Task: estimate the GGA-PBE result for Cu2NiIr in No. 8.
Answer: volume 12.6 Å³/atom

Task: estimate the PET-MAD-S 1.6+D3(BJ) (machine-learned potential) result for AlGa3TlP5 in No. 160.
Answer: volume 21.3 Å³/atom

Q: What does GGA-PBEsol give for Sn2LaKO6 in No. 123 (P = 5 GPa)?
A: The volume is 13.0 Å³/atom.

Task: estimate the GFN1-xTB (tight binding) result for In2PAs in No. 115.
Answer: volume 27.2 Å³/atom

Task: estimate the rev-vdW-DF2 result for Mo2S3Se in No. 156 (-3% uniaxial deformation along [1-100]).
Answer: volume 18.3 Å³/atom

Task: estimate the GGA-PBEsol result for In2AgRbBr8 in No. 2.
Answer: volume 30.8 Å³/atom

Task: estimate the GGA-PBE result for NbTiSr2O6 in No. 87.
Answer: volume 12.8 Å³/atom

As measured, Ta (Im-3m) has a volume of 18.06 Å³/atom (diffraction).
Q: What does PET-OMAD-S (machine-learned potential) give for bcc Ta?
A: The volume is 17.7 Å³/atom.

Task: estimate the MACE-MPA-0 (machine-learned potential) result for TaMnB4 in R3m (-2% biaxial strain in the (0001) plane).
Answer: volume 8.6 Å³/atom

Q: What does GGA-PBEsol give for TaTi in No. 65 (+2% equibiaxial strain in (001))?
A: The volume is 17.2 Å³/atom.

Q: What does SevenNet-l3i5 (machine-learned potential) give for Ge5Si in P3m1?
A: The volume is 23.1 Å³/atom.

Experiment gives Zn13Sr (Fm-3c) a volume of 16.37 Å³/atom (diffraction).
Task: estimate the MACE-MPA-0 (machine-learned potential) result for Zn13Sr in No. 226.
Answer: volume 16.6 Å³/atom

Q: What does MEAM (force field) give for Mn2FeCo in P4mm?
A: The volume is 11.8 Å³/atom.

Q: What does GGA-PBEsol give for CoMnTi in No. 74?
A: The volume is 12.0 Å³/atom.

Q: What does GGA-PBE give for ZnHgSeTe in No. 160 (-1% uniaxial deformation along [11-20])?
A: The volume is 29.9 Å³/atom.

Task: estimate the MACE-MPA-0 (machine-learned potential) result for Ti2CaSr2O7 in No. 107 (+0.75% uniaxial deformation along [001]).
Answer: volume 13.0 Å³/atom

Q: What does GGA-PBEsol give for RuHfSr2O6 in No. 123?
A: The volume is 12.8 Å³/atom.

Task: estimate the GFN1-xTB (tight binding) result for MoSSe in P3m1 (-3% biaxial strain in the (0001) plane) (remark: doubtful: it relaxed to a cell whose proportions differ from the given one's by over 8%).
Answer: volume 18.0 Å³/atom

Q: What does MACE-MPA-0+D3(BJ) (machine-learned potential) give for ZrHfS4 in No. 164 (-3% uniaxial deformation along [1-100])?
A: The volume is 21.5 Å³/atom.

Q: What does MACE-MPA-0 (machine-learned potential) give for TiW in Cmmm?
A: The volume is 16.1 Å³/atom.

Q: What does SevenNet-l3i5 (machine-learned potential) give for MnFe6Pt2Pd in P4mm (-0.5% uniaxial strain along [001]) (remark: doubtful: it relaxed to a cell whose proportions differ from the given one's by over 8%)?
A: The volume is 12.8 Å³/atom.

Task: estimate the GGA-PBE result for La3Ge2N3O4 in No. 71.
Answer: volume 13.0 Å³/atom

When CdTe (F-43m) is measured, the volume is 34.01 Å³/atom (diffraction).
Q: What does SCAN give for hexagonal CdTe?
A: The volume is 34.9 Å³/atom.

Q: What does SevenNet-l3i5 (machine-learned potential) give for NbZrN2 in No. 174?
A: The volume is 12.4 Å³/atom.

Task: estimate the DFT-LDA result for Ti3SnO8 in C2/m (+2.4% biaxial strain in the (001) plane).
Answer: volume 10.7 Å³/atom

As measured, MnSe (P63mc) has a volume of 24.70 Å³/atom (diffraction).
Task: estimate the PET-OMat-S (machine-learned potential) result for MnSe in No. 194 (remark: not the ground state).
Answer: volume 19.1 Å³/atom

Q: What does PET-MAD-S 1.6 (machine-learned potential) give for TlIn in P4/mmm?
A: The volume is 28.5 Å³/atom.

Task: estimate the PET-OMAD-S (machine-learned potential) result for VNb3C3Si in No. 156 (-3% uniaxial deformation along [1-100]).
Answer: volume 11.6 Å³/atom

Q: What does SevenNet-l3i5 (machine-learned potential) give for MoWN2 in No. 25 (+1.5% uniaxial deformation along [010])?
A: The volume is 10.4 Å³/atom.

Q: What does PET-OMat-S (machine-learned potential) give for SnSi7 in No. 8?
A: The volume is 22.1 Å³/atom.

Task: estimate the DFT-LDA result for ScSb3Se2Te4 in No. 160.
Answer: volume 28.7 Å³/atom

As measured, GaN (P63mc) at ambient pressure has a volume of 11.52 Å³/atom (diffraction).
Q: What does rVV10 give for GaN in No. 194 (P = 1.5 GPa)?
A: The volume is 15.2 Å³/atom.